{"compound": "Ca2 La1 Te8 Y5", "space_group": "C2/m, #12", "method": "r²SCAN+rVV10", "atomic volume [A^3/atom]": 30.1}
{"compound": "GaGeAsSe", "space_group": "R3m", "method": "r²SCAN+rVV10", "atomic volume [A^3/atom]": 24.5}
{"compound": "Au1 C4 K5 N4", "space_group": "R3m, #160", "method": "r²SCAN+rVV10", "atomic volume [A^3/atom]": 24.2}
{"compound": "Li4CdGa2", "space_group": "R-3m", "method": "r2SCAN", "atomic volume [A^3/atom]": 15.8}
{"compound": "Y6IrO12", "space_group": "R-3", "method": "r2SCAN", "atomic volume [A^3/atom]": 13.5}
{"compound": "La1 Nd1 O7 Zr2", "space_group": "Imma, #74", "method": "r2SCAN", "atomic volume [A^3/atom]": 14.2}
{"compound": "CuS₂ (copper disulfide)", "space_group": "P4̄2₁m, #113", "method": "rev-vdW-DF2", "atomic volume [A^3/atom]": 18.1, "observed": "CuS2 (P21): volume = 15.46 Å³/atom (293 K, diffraction)"}
{"compound": "WO₂ (tungsten dioxide)", "space_group": "P6₃/mmc, #194", "method": "r²SCAN+U", "atomic volume [A^3/atom]": 12.0, "observed": "WO2 (P21/c): volume = 11.09 Å³/atom (diffraction)"}
{"compound": "GdScWO6", "space_group": "Pna21", "method": "r2SCAN", "atomic volume [A^3/atom]": 12.3}
{"compound": "Be1 O6 Ta2", "space_group": "P4₂/mnm, #136", "method": "r2SCAN", "atomic volume [A^3/atom]": 10.4}
{"compound": "Ag2 Ge1 Te3", "space_group": "Cc, #9", "method": "r2SCAN", "atomic volume [A^3/atom]": 31.3}
{"compound": "ScTiAl6", "space_group": "Fm-3m", "method": "r2SCAN", "atomic volume [A^3/atom]": 16.2}
{"compound": "Cu1 Ge1 La5 S4", "space_group": "R3m, #160", "method": "r2SCAN", "atomic volume [A^3/atom]": 24.7}
{"compound": "Au4 Ga1 Pt2", "space_group": "Cmmm, #65", "method": "r2SCAN", "atomic volume [A^3/atom]": 16.5}
{"compound": "NaLaSn2(P2S6)2", "space_group": "P1", "system": "no spin", "method": "r2SCAN", "atomic volume [A^3/atom]": 23.3}
{"compound": "AlN", "space_group": "I-43d", "method": "r2SCAN", "atomic volume [A^3/atom]": 10.2, "observed": "AlN (P63mc): volume = 10.43 Å³/atom (diffraction)"}